First-principles data

We ran DFT (PBEsol) on tetragonal NbRuCoAl (P4mm) and found that its lattice constant a is 3.060 Å, its lattice constant c is 5.809 Å, its density is 8.545 g/cm³, its mean nearest-neighbor separation is 2.583 Å and its shortest nearest-neighbor distance is 2.571 Å.
When rhombohedral ordered Ga₀.₆Al₀.₄P₀.₂As₀.₈ (R3m) is calculated with DFT (r2SCAN), the lattice constant a is 3.980 Å and the lattice constant c is 48.74 Å.
When monoclinic K₆Cl₅Br (P2/m) is calculated with DFT (PBE), the lattice constant a is 7.851 Å, the b-axis lattice constant is 4.531 Å, the lattice constant c is 11.10 Å, the density is 2.068 g/cm³, the mean nearest-neighbor separation is 3.183 Å and the angle between the a and c axes of the conventional cell is 90.01 °.
When cubic ZrOS (P2₁3) is calculated with DFT (PBEsol), the lattice constant a is 5.675 Å, the density is 5.061 g/cm³, the mean nearest-neighbor separation is 2.240 Å and the shortest nearest-neighbor distance is 2.071 Å. Measurements on it find a = 5.701 Å (single crystal, 295 K, single-crystal X-ray diffraction) and a density of 4.87 g/cm³ (cubic).
When a (001)-cut slab of BaAgO₂ (thickness: approx. 9 Å, indexing: ordered cell) is calculated with DFT (PBE), the lattice constant a is 3.906 Å, the b-axis lattice constant is 17.46 Å, the mean nearest-neighbor separation is 2.209 Å and the thickness between the outermost atoms is 6.896 Å.
When hexagonal Mo₃InSe₃ (P6₃/m) is calculated with DFT (LDA), the lattice constant a is 8.629 Å, the lattice constant c is 4.455 Å, the density is 7.395 g/cm³, the mean nearest-neighbor separation is 2.672 Å and the shortest nearest-neighbor distance is 2.574 Å. Experimentally, it has a = 8.88, c = 4.49 Å.
When rhombohedral InTe (R3m) is calculated with PBE+D3(BJ), the lattice constant a is 4.324 Å, the lattice constant c is 26.07 Å, the density is 5.722 g/cm³, the mean nearest-neighbor separation is 2.825 Å and the mean layer spacing is 8.690 Å. Experiment gives InTe (tetragonal, I4/mcm) a density of 6.29 g/cm³.
We ran DFT (PBE) on a Sb-on-Mg substitution (next to 2 P and 2 Se) in tetragonal Mg₄P₂Se (P4/mmm) (1 of 16 replaced) and found that its lattice constant a is 5.396 Å, its lattice constant c is 5.280 Å, its ⟨d⟩ from the doped site to its 4 NNs is 2.784 Å and its ΔV_atom/V_atom is 1.194 %.